First-principles data

Compound	Space group	Case	measured	Method	Remark	Result
Hf4CN2	I-4m2	-2.4% (100) biaxial strain	-	LAK	-	N(E) within ~0.2 eV of EF 0.421 states/eV per atom
ScFeAl	Amm2	-	-	GGA-PBE	-	unit-cell edge length a 8.357 angstrom; unit-cell parameter b 5.195 angstrom; unit-cell parameter c 8.837 angstrom
RbMgHBr2	Pmmm	-	-	GGA-PBEsol	-	ε(0) 8.8
CdHgSTe	P4/mmm	-	-	GGA-PBEsol	-	volume per atom 23.8 Å³ per atom
FeNiO2	C2/m	-	-	SevenNet-l3i5 (machine-learned potential)	doubtful: it relaxed to a cell whose proportions differ from the given one's by over 8%	G_VRH 46.54 GPa; polycrystalline Young's modulus (Hill) 130.4 GPa; isotropic Poisson ratio (VRH) 0.401; longitudinal acoustic velocity (polycrystalline average) 6.864 km s⁻¹; S-wave velocity of the polycrystalline material 2.787 km s⁻¹; ΘD (elastic) 433.9 K
MgS	P63mc	+1.2% biaxial strain in the (0001) plane	unstrained MgS (Fm-3m): volume 17.61 Å³/atom (diffraction)	PET-OMAD-S+D3(BJ) (machine-learned potential)	-	volume per atom 22.1 Å³ per atom
PdNi3Si4	Pm	-	-	MACE-MPA-0 (machine-learned potential)	-	G_VRH 69.69 GPa; polycrystalline Young's modulus (Hill) 182.4 GPa
FeCoSi4	Fd-3m	-	-	revPBE	-	N(E) within ~0.4 eV of EF 0.573 states/eV per atom